Calculated properties

Calculations on MoHfS$_3$Te (P3m1) (same cell size and shape as HfZrS$_3$Te) with HSE06 (remark: doubtful: the average over energy may be far from the value at the Fermi level itself, and can even change the other way) yield a density of states within about 0.2 eV of the Fermi level of 0.217 states/eV per atom.
With SevenNet-0 (machine-learned potential), we obtain for Pb$_5$GaMg$_4$ (P4/mmm) an elastic constant C44 of 6.93 GPa, a Poisson's ratio (Hill average) of 0.452, a longitudinal speed of sound in a polycrystal of 2.436 km/s, a transverse speed of sound in a polycrystal of 0.724 km/s and an elastic Debye temperature of 82.37 K.
Calculations on Zn$_2$PbO$_3$ (Immm) with DSH yield a calculated smallest direct gap of 3.306 eV.
With PBEsol, we obtain for BiSc$_2$S (R$\bar{3}$m) (remark: without LO-TO splitting) a top optical phonon of 318 cm⁻¹.
With HLE17, we obtain for CdSiN$_2$ (I$\bar{4}$2d) (under biaxial strain of +2.4% in the (001) plane, other dimensions fixed) a hole mass (harmonic mean over directions) of 1.277 m_e.
Calculations on Rb$_2$Ge$_3$Te$_5$ (C2/m) with PET-MAD-S 1.6 (machine-learned potential) yield an energy of formation of -0.48 eV per atom.
With HSE06, we obtain for alpha-SnSe (Pnma) (+0.75% uniaxial strain along [001]) a calculated band gap of 1.10 eV. As measured, unstrained SnSe (orthorhombic, Pnma) has a band gap of 0.9 eV.
Calculations on ZrCu$_2$Tl$_2$Se$_4$ (C2/m) with HSE06 (remark: doubtful: it includes the strain energy of another functional's geometry) yield an energy of formation of -0.81 eV per atom.
With SCAN+rVV10, we obtain for CrCa$_3$N$_3$ (Cmcm) (remark: doubtful: it includes the strain energy of another functional's geometry) an energy of formation of -1.13 eV per atom.
Calculations on MoLa$_6$O$_{12}$ (R$\bar{3}$) with DD-r²SCANH yield a calculated band gap of 4.26 eV.
Calculations on Tl2SnCl6 (Fm-3m) (-1.5% biaxial strain in the (001) plane) with LDA yield a volume of 24.5 Å³ per atom. As measured, unstrained Tl2SnCl6 (Fm-3m) has a volume of 27.53 Å³/atom (diffraction).
With MACE-MPA-0 (machine-learned potential), we obtain for Ni$_2$Pd$_6$Ta (C2/m) an energy of formation of -0.21 eV per atom.
With r2SCAN, we obtain for V$_2$MgO$_5$ (Cmcm) ([001] axis strained uniaxially by +1.2%) a net moment of 0.25 μB per atom.
With MACE-MPA-0 (machine-learned potential), we obtain for Pb$_3$MgSe$_3$Te (Pmm2) (remark: without LO-TO splitting) a top optical phonon of 194 cm⁻¹.
With MACE-MPA-0 (machine-learned potential), we obtain for Sn$_3$Co$_2$ (P$\bar{4}$c2) (+1% isotropic strain within the (001) plane) an energy relative to the unstrained cell of 1.959 meV/atom and a mean in-plane stress, positive in tension of 1.718 GPa.
With HSE06, we obtain for Al$_8$Cu$_4$Rh$_3$Co (Imm2) (+1.5% isotropic strain within the (001) plane) a calculated band gap of 0.00 eV.
Calculations on Mo3WTe8 (Imm2) with LDA (remark: doubtful) yield a mean electron mass of 0.45 electron masses.
With HSE06, we obtain for Ti3NbCu2 (P4/mmm) (remark: doubtful: the average over energy may be far from the value at the Fermi level itself, and can even change the other way) a density of states within about 0.2 eV of the Fermi level of 0.783 states/eV per atom.
With HSE06, we obtain for ordered InAs$_{0.25}$P$_{0.25}$Sb$_{0.5}$ (I$\bar{4}$) (+2.25% shear, axes [001] and [110]) a calculated smallest direct gap of 0.434 eV, an energy relative to the unstrained cell of 1.842 meV/atom and a shear stress of 0.841 GPa.
With WC, we obtain for CrTi$_2$HfC$_4$ (C2/m) a net moment of 0.18 μB per atom.
Calculations on Mn$_4$PbSe$_2$Te$_3$ (I$\bar{4}$m2) (same cell size and shape as PbCd$_4$Se$_2$Te$_3$) with r2SCAN yield a net moment of 2.00 μB per atom.
Calculations on ordered Cd$_{0.2}$Mg$_{0.2}$Zn$_{0.6}$O (P1) with PET-OMAD-S (machine-learned potential) yield a volume of 12.6 Å³ per atom.
Calculations on Co$_7$Cu$_5$ (P3m1) with LDA yield a density of states within about 0.4 eV of the Fermi level of 0.962 states/eV per atom, a spin polarisation near the Fermi level of -48.20 % and a largest spin moment on one atom of 1.552 μB.
Calculations on CsClF$_6$ (R$\bar{3}$m) with PBEsol yield an energy of formation of -1.31 eV per atom.